Calculated properties

Compound & Space group & Case & experimental value & Functional & Remark & Result \\
\hline
Y6RuSb2 & P-62m & (10-10) surface, 7.0 Å film & - & GGA-PBEsol & - & density of states within about 0.2 eV of the Fermi level 1.268 states/eV per atom \\
Pd2B & Pnnm & (001) surface, 6.2 Å film & - & r2SCAN+SOC & - & surface energy 2.01 J/m2 \\
hexagonal RuSrGe$_{3}$ & P6$_{3}$/mmc, No. 194 & (11$\bar{2}$0) slab, 9.2 Å thick layer & - & PET-OMat-S (machine-learned potential) & - & surface energy 0.86 J/m2 \\
orthorhombic Ni$_{2}$ZrMg & Amm2, No. 38 & - & - & SevenNet-0 (machine-learned potential) & - & volume 16.2 Å³/atom \\
cubic ordered KTa$_{0.5}$Nb$_{0.5}$O$_{3}$ & Fm$\bar{3}$m, No. 225 & - & - & vdW-DF-cx & - & elastic Debye temperature 647.7 K \\
monoclinic Ga$_{2}$Al$_{4}$PN$_{5}$ & C2, No. 5 & - & - & HSE06 & - & theoretical band gap 1.16 eV \\
rhombohedral SiP & R$\bar{3}$m, No. 166 & - & SiP (Cmc21): band gap 1.71 eV & HSE06+D3 & - & theoretical band gap 1.26 eV \\
monoclinic ordered CdS$_{0.6}$Te$_{0.4}$ & Cm, No. 8 & arsenic substituting for sulfur (site 2 of 3), substituted fraction x = 1/9 & - & HSE06 & - & theoretical gap between filled and empty levels 0.000 eV \\
orthorhombic ordered Sc$_{0.4}$In$_{0.4}$Ga$_{0.2}$N & Immm, No. 71 & titanium substituting for scandium, substituted fraction x = 1/6 & - & SevenNet-l3i5 (machine-learned potential) & - & substitution energy 0.84 eV \\
cubic InTi$_{3}$ & Fm$\bar{3}$m, No. 225 & (110) slab, 9.3 Å thick layer & - & PBEsol+DMFT & - & largest lasting moment of a d shell in the paramagnet 0.890 μB; largest instantaneous moment of a d shell 1.861 μB \\
fluorite-type Sn$_{2}$Pt & Fm$\bar{3}$m, No. 225 & yttrium substituting for platinum, substituted fraction x = 1/8 & - & HSEsol & - & density of states within about 0.4 eV of the Fermi level 0.333 states/eV per atom \\
tetragonal Al$_{5}$AgTi$_{4}$ & P4/mmm, No. 123 & (110) slab, 6.0 Å thick layer & - & GGA-PBEsol & - & work function 4.17 eV \\
tetragonal Ni$_{2}$RuW & I$\bar{4}$m2, No. 119 & - & - & GGA-PBEsol & - & elastic constant C13 241.6 GPa; elastic constant C33 433.7 GPa; elastic constant C44 149.6 GPa; Poisson's ratio (Hill average) 0.323; longitudinal speed of sound in a polycrystal 5.793 km/s; transverse speed of sound in a polycrystal 2.960 km/s \\
Cs2NaTiCl6 & Fm-3m & (110) surface, 7.3 Å film & - & PET-OMat-S (machine-learned potential) & - & surface energy 0.17 J/m2 \\
hexagonal Ni$_{3}$La$_{2}$Ge & P$\bar{6}$m2, No. 187 & - & - & r²SCAN & - & lattice constant a 4.116 Å; lattice constant c 8.217 Å; density 7.253 g/cm³; mean distance to the nearest neighbour 2.620 Å; shortest distance between two atoms 2.376 Å \\
tetragonal Zn$_{3}$AgRh$_{2}$ & P4/mmm, No. 123 & (110) slab, 8.6 Å thick layer & - & r2SCAN+SOC & - & theoretical band gap 0.00 eV \\
FeIr2Pd & R-3m & (11-20) surface, 4.0 Å film & - & r²SCAN & - & work function 4.55 eV \\
In4Al4As5Sb3 & Cm & S substituting for As (site 3 of 5), 1 in 10 & - & HSE06 & - & theoretical widest gap near the Fermi level 0.521 eV; theoretical gap between filled and empty levels 0.000 eV \\
MgHf2In3 & Cmmm & Li substituting for Mg, 1 in 6 & - & PET-OMat-S (machine-learned potential) & - & substitution energy -0.15 eV \\
orthorhombic Al$_{4}$NiRh$_{2}$Ru & Amm2, No. 38 & neutral aluminum monovacancy (site 1 of 2), pure-element reservoirs, 32-atom supercell & - & HSE06 & doubtful: it includes the strain energy of another functional's geometry & formation energy 3.08 eV \\
tetragonal Au$_{8}$Ti & I4/mmm, No. 139 & platinum substituting for gold (next to 11 Au and 1 Ti), substituted fraction x = 1/24 & - & HISS & - & density of states within about 0.4 eV of the Fermi level 0.435 states/eV per atom \\
rhombohedral W$_{5}$V$_{8}$ & R$\bar{3}$m, No. 166 & neutral tungsten monovacancy (15-fold site), calculated in a cell of 52 atoms & - & r²SCAN & - & density of states within about 0.4 eV of the Fermi level 0.914 states/eV per atom \\
tetragonal RhFeTi$_{4}$ & P4/mmm, No. 123 & (110) slab, 4.2 Å thick layer & - & PET-OMat-S (machine-learned potential) & - & surface energy 1.75 J/m2 \\
In3Al3PSb5 & P3m1 & neutral P-on-Sb antisite (site 2 of 5), 36-atom cell, from the pure elements & - & HSE06 & doubtful: it includes the strain energy of another functional's geometry & formation energy -0.13 eV \\